| Crystal | Space group | System | Functional | Remark | Result | expt. |
|---|---|---|---|---|---|---|
| CsVN₂ | Fd-3m, No. 227 | - | DD-r2SCANH | - | computed maximum bandgap in the neighbourhood of the Fermi energy 0.953 eV; computed occupied-unoccupied gap 0.953 eV | - |
| Li₂CrF₆ | P4₂/mnm, No. 136 | zinc replacing lithium (Zn_Li), 1 out of 8 | PBE0 | doubtful | computed maximum bandgap in the neighbourhood of the Fermi energy 2.353 eV | - |
| Cd₆S₅Se | C222, No. 21 | neutral missing cadmium atom (v_Cd) (next to 4 S), simulation box of 24 atoms | HSE06 | doubtful: the moment doesn't fit the electron count, so bands are partly filled on this k-mesh | computed maximum bandgap in the neighbourhood of the Fermi energy 1.567 eV; computed occupied-unoccupied gap 0.000 eV; total magnetization of the cell 1.751 μB; highest spin moment of any atom 0.261 μB | - |
| InGa₇Se₅S₃ | P3m1, No. 156 | neutral missing sulfur atom (v_S) (site 2 of 3), simulation box of 48 atoms | HSE06+D3(BJ) | - | computed maximum bandgap in the neighbourhood of the Fermi energy 1.414 eV; computed occupied-unoccupied gap 1.414 eV | - |
| Sr₂AlO₃H | I4mm, No. 107 | cadmium replacing aluminum (Cd_Al), 1 out of 9 | HSE06 | - | computed maximum bandgap in the neighbourhood of the Fermi energy 5.113 eV; computed occupied-unoccupied gap 0.000 eV | - |
| Sr₂FeTaO₆ | Fm-3m, No. 225 | neutral hydrogen in an interstitial position (Hᵢ), simulation box of 30 atoms | HSE12s | not the ground state | computed maximum bandgap in the neighbourhood of the Fermi energy 1.177 eV; computed occupied-unoccupied gap 1.177 eV; total magnetization of the cell 14 μB; highest spin moment of any atom 4.340 μB | Sr2FeTaO6 (alloy, Pnma): band gap 2.08 eV (nanostructure, diffuse reflectance) |
| post-titanite CaGe₂O₅ | - | tellurium replacing germanium (Te_Ge) (6-fold site), 1 out of 8 | HSE06 | - | computed maximum bandgap in the neighbourhood of the Fermi energy 2.941 eV; computed occupied-unoccupied gap 2.941 eV | - |
| Sb₂Se₂Te | R-3m, No. 166 | - | PBEsol+SOC | - | computed maximum bandgap in the neighbourhood of the Fermi energy 0.247 eV; computed occupied-unoccupied gap 0.247 eV | - |
| calcium metagermanate perovskite | Pnma, No. 62 | potassium replacing calcium (K_Ca), K doping level: 12.5% | MGGAC | - | computed maximum bandgap in the neighbourhood of the Fermi energy 2.964 eV; computed occupied-unoccupied gap 0.000 eV | - |
| Ca₂ZrPbO₆ | R3, No. 146 | neutral lead-on-calcium antisite (Pb_Ca) (site 1 of 2), simulation box of 40 atoms | HISS | - | computed maximum bandgap in the neighbourhood of the Fermi energy 3.589 eV; computed occupied-unoccupied gap 3.589 eV | - |
| CdZn₃STe₃ | Pmm2, No. 25 | - | HSE06 | - | computed maximum bandgap in the neighbourhood of the Fermi energy 1.450 eV; computed occupied-unoccupied gap 1.450 eV | - |
| PbCd₂ZnSe₄ | Cm, No. 8 | - | HSE06 | - | computed maximum bandgap in the neighbourhood of the Fermi energy 0.943 eV; computed occupied-unoccupied gap 0.943 eV | - |
| MgCd₃Te₄ | P-43m, No. 215 | copper replacing cadmium (Cu_Cd), 1 out of 12 | HSE06 | - | computed maximum bandgap in the neighbourhood of the Fermi energy 1.466 eV | - |
| MgPSe₃ | - | bismuth replacing selenium (Bi_Se) in a sheet, 1 out of 24 | PBEsol | doubtful | computed maximum bandgap in the neighbourhood of the Fermi energy 0.866 eV | - |
| γ-gallium(II) selenide | R3m, No. 160 | platinum replacing gallium (Pt_Ga) (site 1 of 2), 1 out of 14 | r2SCAN+D3(BJ) | - | computed maximum bandgap in the neighbourhood of the Fermi energy 0.495 eV; computed occupied-unoccupied gap 0.000 eV | undoped GaSe (R3m): band gap 2.01 eV (295 K, photoluminescence peak) |
| Lu₃ScO₆ | R-3, No. 148 | - | PBEsol | - | computed maximum bandgap in the neighbourhood of the Fermi energy 4.114 eV; computed occupied-unoccupied gap 4.114 eV | - |
| InGaPSb | Pmm2, No. 25 | neutral missing gallium atom (v_Ga) (next to 2 P and 2 Sb), simulation box of 32 atoms | r²SCAN | - | computed maximum bandgap in the neighbourhood of the Fermi energy 0.263 eV; computed occupied-unoccupied gap 0.000 eV | - |
| Cd₅Zn₂Se₃Te₄ | R3m, No. 160 | - | M06-SX | - | computed maximum bandgap in the neighbourhood of the Fermi energy 1.062 eV; computed occupied-unoccupied gap 1.062 eV | - |
| Ag2In2GeO6 | C2/m | - | PBEsol | - | computed maximum bandgap in the neighbourhood of the Fermi energy 0.529 eV; computed occupied-unoccupied gap 0.529 eV | - |
| Ba₄O₃ | P-43m, No. 215 | calcium replacing barium (Ca_Ba), 1 out of 16 | GW (G0W0 from r2SCAN) | - | computed maximum bandgap in the neighbourhood of the Fermi energy 0.868 eV; computed occupied-unoccupied gap 0.213 eV | - |
| zinc(II) oxide | F-43m, No. 216 | - | r2SCAN0 | - | computed maximum bandgap in the neighbourhood of the Fermi energy 3.429 eV; computed occupied-unoccupied gap 3.429 eV | band gap 3.27 eV (zinc blende) |
| Cd3SSeTe | Pm | - | HSE06 | - | computed maximum bandgap in the neighbourhood of the Fermi energy 1.222 eV; computed occupied-unoccupied gap 1.222 eV | - |
| AuGa₅Te₈ | C2, No. 5 | neutral tellurium self-interstitial (Teᵢ), simulation box of 56 atoms | HSE06 | doubtful | computed maximum bandgap in the neighbourhood of the Fermi energy 0.449 eV; computed occupied-unoccupied gap 0.449 eV | - |
| InGaSeTe | P3m1, No. 156 | neutral indium-on-gallium antisite (In_Ga) (site 3 of 3), simulation box of 36 atoms | HSE06+D3(BJ) | - | computed maximum bandgap in the neighbourhood of the Fermi energy 0.649 eV; computed occupied-unoccupied gap 0.649 eV | - |
| pyrochlore-type lanthanum zirconium oxide | - | - | DD-r2SCANH | - | computed maximum bandgap in the neighbourhood of the Fermi energy 6.471 eV; computed occupied-unoccupied gap 6.471 eV | - |
| Cu2ZnSnS4 | Pmn21 | V substituting for Sn, 1 in 4 | HISS | - | computed maximum bandgap in the neighbourhood of the Fermi energy 1.645 eV; computed occupied-unoccupied gap 1.645 eV; total magnetization of the cell 1 μB; highest spin moment of any atom 1.119 μB | - |
| Zr3GeO8 | I-42m | Re substituting for Zr (4-fold site), 1 in 12 | r²SCAN | - | computed maximum bandgap in the neighbourhood of the Fermi energy 2.242 eV; computed occupied-unoccupied gap 0.476 eV | - |
| In₂Si₂P₃Br₃ | - | cadmium replacing indium (Cd_In) in a sheet, Cd doping level: 16.7% | PBEsol+D3(BJ) | - | computed maximum bandgap in the neighbourhood of the Fermi energy 1.583 eV; computed occupied-unoccupied gap 0.000 eV | - |
| Ag2CO3 | P-6 | B substituting for C (site 1 of 3), 1 in 6 | PBEsol | doubtful | computed maximum bandgap in the neighbourhood of the Fermi energy 0.560 eV | Ag2CO3 (P21/m): optical gap 2.36 eV (from a Tauc plot for an indirect gap, at an unstated temperature, by diffuse reflectance, on a powder) |
| ScInAl₂N₄ | C2/m, No. 12 | lead replacing aluminum (Pb_Al), 1 out of 8 | SCAN+rVV10 | - | computed maximum bandgap in the neighbourhood of the Fermi energy 1.515 eV; computed occupied-unoccupied gap 0.061 eV | - |
| Na₂PdO₃ | C2/m, No. 12 | - | LDA | - | computed maximum bandgap in the neighbourhood of the Fermi energy 1.019 eV; computed occupied-unoccupied gap 1.019 eV | - |
| Hf₂SnS₅Se | - | neutral missing hafnium atom (v_Hf) (next to 6 S) in a sheet, simulation box of 27 atoms | HSEsol | - | computed maximum bandgap in the neighbourhood of the Fermi energy 1.808 eV; computed occupied-unoccupied gap 1.808 eV | - |